CoNiGeSi (Pmm2, no. 25), -2.4% equibiaxial strain in (010) / PBEsol / computed band gap: 0.00 eV
TaSnS4 (tantalum tin sulfide), 2D slab / LDA / work function: 5.68 eV
HfTi3O8 (I4/mmm) / r²SCAN / density: 6.486 g/cm³ / mean distance to the nearest neighbour: 2.097 Å / lattice constant a: 4.868 Å / lattice constant c: 9.727 Å / mean distance from the Ti site to its 8 nearest neighbours: 2.094 Å
lithium tantalate (Cmcm, no. 63) / HSE06@PBE / computed band gap: 5.57 eV [experimental value: LiTaO3 (R3c): band gap = 4.5 eV (UV absorption edge)]
TaNb2VO10 (tantalum niobium vanadium oxide) (Pm, no. 6) / r²SCAN / electron effective mass: 1.96 m_e
scandium aluminate (I4/mcm, no. 140) / PBE / lowest optical phonon at the zone centre (negative if imaginary): -281.6 cm⁻¹
W3MoS8 (tungsten molybdenum sulfide) (Imm2, no. 44), +1.6% equibiaxial strain in (010) / PBE+D3(BJ) / hole mass (harmonic mean over directions): 0.606 m_e / energy relative to the unstrained cell: 7.713 meV/atom / mean in-plane stress, positive in tension: 4.492 GPa
HfSiO4 (P63mc) / r²SCAN+rVV10 / volume: 22.9 Å³/atom [experimental value: HfSiO4 (I41/amd): volume = 10.73 Å³/atom (diffraction)]
HfZr3O8 (hafnium zirconium oxide) (P-42m, no. 111), -2% equibiaxial strain in (110) / PBEsol / computed smallest direct gap: 4.052 eV
HfSe2 (P42/nmc) / GW (G0W0@PBE) / computed band gap: 0.53 eV [experimental value: HfSe2 (1T octahedral layered, P-3m1): band gap = 1.13 eV]
TiSiC2 (P3m1, no. 156) / PET-OMAD-S (machine-learned potential) / formation energy: -0.11 eV/atom
Cr3MnSe4 (chromium manganese selenide) (P2/m, no. 10) / PET-OMat-S (machine-learned potential) (remark: not the ground state) / shear modulus (Hill average): 22.35 GPa / Young's modulus (Hill average): 57.37 GPa
Al4NP2As (Amm2, no. 38), under an applied pressure of 8 GPa / GFN1-xTB (tight binding) / volume: 17.5 Å³/atom
InAlSb2 (P-4m2), +0.5% uniaxial strain along [100] / PBEsol / hole mass (harmonic mean over directions): 0.078 m_e / energy relative to the unstrained cell: 0.160 meV/atom / uniaxial stress, positive in tension: 0.328 GPa
Sc4CN3 (Pm-3m, no. 221) / PET-MAD-S 1.6 (machine-learned potential) / longitudinal speed of sound in a polycrystal: 9.515 km/s / transverse speed of sound in a polycrystal: 5.949 km/s / elastic Debye temperature: 862.3 K
graphite (carbon) (P63/mmc, no. 194) / LCBOP (force field) (remark: doubtful: it includes the strain energy of another functional's geometry) / energy relative to the R-3m (form 1) structure: 0.010 meV/atom
zincblende SiSn / GW (G0W0@PBE) / computed band gap: 0.84 eV
magnesium cobaltite (Pmmn, no. 59) / PBEsol / computed band gap: 0.50 eV
SnO2 (P42/nmc) / PW91 / volume: 11.8 Å³/atom [experimental value: SnO2 (P42/mnm): volume = 11.97 Å³/atom (diffraction)]
cubic BaTiO3 (Pm-3m), +0.8% biaxial strain in the (001) plane / PET-OMat-S (machine-learned potential) / volume: 13.3 Å³/atom [experimental value: unstrained BaTiO3 (Pm-3m): volume = 12.87 Å³/atom (diffraction)]
Ni-Cu-Sn compound Ni2CuSn (F-43m, no. 216), under an applied pressure of 6 GPa / r²SCAN / density of states within about 0.2 eV of the Fermi level: 0.508 states/eV per atom / mean Fermi velocity: 6.681 10⁵ m/s
GeSiCSn (P3m1, no. 156) / r²SCAN (remark: doubtful: it includes the strain energy of another functional's geometry) / formation energy: 0.47 eV/atom
Sn2S3Te (Ima2, no. 46), [100]–[001] shear strain: +3% / PBE / mean distance to the nearest neighbour: 2.657 Å / shortest distance from S to its first shell of neighbours: 2.589 Å / longest distance from S to its first shell of neighbours: 2.686 Å
Mn2FeNi (P4/mmm), -2.25% uniaxial strain along [110], other dimensions held / PBE / mean distance to the nearest neighbour: 2.438 Å / shortest distance from Ni to its first shell of neighbours: 2.474 Å / longest distance from Ni to its first shell of neighbours: 2.513 Å